Calculated properties

Crystal; Space group; Functional; V/N [A^3/atom]; experimental value
Sc4As2S3; R-3m; r2SCAN+rVV10; 21; -
Y₃N; P6₃/mcm; r2SCAN; 25; -
Zn₃MoO₆; R3; r2SCAN; 13; -
B2 CsAu; -; r2SCAN; 39; volume 38.71 Å³/atom (diffraction)